Pd₃Co₄Ru [Cm, No. 8]
functional: HSE06
magnetization M: 1.4 Bohr magnetons per atom

Fe₆AlSi [R-3m, No. 166]
functional: r²SCAN
magnetization M: 1.7 Bohr magnetons per atom
measured: Fe3Al0.5Si0.5 (alloy, Fm-3m): saturation moment per atom 1.18 μB (spontaneous magnetisation at 300 K, vibrating sample magnetometer)

La2MnZnAs2S2 [P-4m2], -0.5% biaxial strain in the (100) plane
functional: PBEsol+SOC
magnetization M: 0.0 Bohr magnetons per atom

NbNi7 [Fm-3m]
functional: r²SCAN
magnetization M: 0.3 Bohr magnetons per atom

L10 CoPt [P4/mmm, No. 123], +1.12% shear, axes [100] and [001]
functional: HSE06
remark: doubtful: it relaxed to a cell whose proportions differ from the given one's by over 8%
magnetization M: 1.3 Bohr magnetons per atom
measured: unstrained CoPt (P4/mmm): net moment 1.2 μB/atom

K2VFCl4 [P4/mmm]
functional: rSCAN
magnetization M: 0.2 Bohr magnetons per atom

Sr₃HfFe₂O₉ [P4/mmm, No. 123]
functional: TM
magnetization M: 0.5 Bohr magnetons per atom

Mn₃Ir₁₃ [Amm2, No. 38]
functional: LDA
remark: not the ground state
magnetization M: 0.4 Bohr magnetons per atom

CuMnO₂ [P-1, No. 2], uniaxial strain ∥ [100]: +2%
functional: vdW-DF2
magnetization M: 0.0 Bohr magnetons per atom

Sc2Mn4SiGeC2 [Amm2], +6.75% shear strain between [100] and [001]
functional: r²SCAN+rVV10
magnetization M: 0.7 Bohr magnetons per atom

NiGaSi₂O₆ [R3, No. 146], ordering with R3 symmetry, 23% of pairs unlike
functional: HSE06
magnetization M: 0.2 Bohr magnetons per atom

Y2CoMnO6 [R-3]
functional: PBEsol
magnetization M: 0.4 Bohr magnetons per atom

CoAl₂SO₈ [Cmmm, No. 65]
functional: r²SCAN
magnetization M: 0.1 Bohr magnetons per atom

Fe₅Si₇ [I4mm, No. 107], (001) plane strained biaxially by -3%
functional: AM05
magnetization M: 0.2 Bohr magnetons per atom

NbMn8Co3 [P3m1]
functional: r²SCAN
remark: doubtful
magnetization M: 1.7 Bohr magnetons per atom

MnFe₅CoGe [P2/m, No. 10], (100) biaxial strain, ε_∥ = +3%, ε_⊥ = 0
functional: r²SCAN
magnetization M: 2.3 Bohr magnetons per atom

LaFe₂CoC [P4/mmm, No. 123]
functional: r²SCAN+SOC
magnetization M: 1.2 Bohr magnetons per atom

MnCrF₆ [R-3, No. 148], keeping the CdCrF₆ lattice
functional: r²SCAN+rVV10
magnetization M: 0.9 Bohr magnetons per atom

TiFe₄Ir [F-43m, No. 216], AFM ↑↑↓↓
functional: PBEsol
magnetization M: 0.0 Bohr magnetons per atom

Fe₂Sn [P6₃/mmc, No. 194]
functional: AM05
magnetization M: 1.4 Bohr magnetons per atom

RuInF6 [R-3m]
functional: PBEsol+SOC
remark: not the ground state
magnetization M: 0.4 Bohr magnetons per atom

RbCrVCl₆ [P312, No. 149]
functional: PBEsol
magnetization M: 0.7 Bohr magnetons per atom

TiV₂SnS₈ [P2/m, No. 10]
functional: LDA
magnetization M: 0.1 Bohr magnetons per atom

C₁₂H₂₄MnN₆O₂S₄ [P2₁/c, No. 14]
functional: r²SCAN+rVV10
magnetization M: 0.1 Bohr magnetons per atom

NiGeF₄ [C2/c, No. 15], under 3 GPa pressure
functional: r²SCAN+rVV10
magnetization M: 0.3 Bohr magnetons per atom

Heusler NbCo₂Al [Fm-3m, No. 225]
functional: HSE06
magnetization M: 0.5 Bohr magnetons per atom
measured: saturation moment per atom 0.338 μB (at 4.2 or 5 K)

ZnMn₂TiO₆ [R3, No. 146]
functional: PBEsol
magnetization M: 0.2 Bohr magnetons per atom

Hf₄TiV [Amm2, No. 38]
functional: r²SCAN+rVV10
magnetization M: 0.5 Bohr magnetons per atom

ScCoC [P4₂/mmc, No. 131], ferromagnetic
functional: r²SCAN+SOC
remark: doubtful
magnetization M: 0.3 Bohr magnetons per atom

Ta₂Mn₃Al [P4/mmm, No. 123]
functional: LDA+SOC
magnetization M: 0.2 Bohr magnetons per atom

BaMn₂Ge₂ [I4/mmm, No. 139], antiferromagnetic order between adjacent (100) planes
functional: rVV10
magnetization M: 0.0 Bohr magnetons per atom

MnFe₃N₄ [P-43m, No. 215]
functional: PBEsol+SOC
magnetization M: 0.2 Bohr magnetons per atom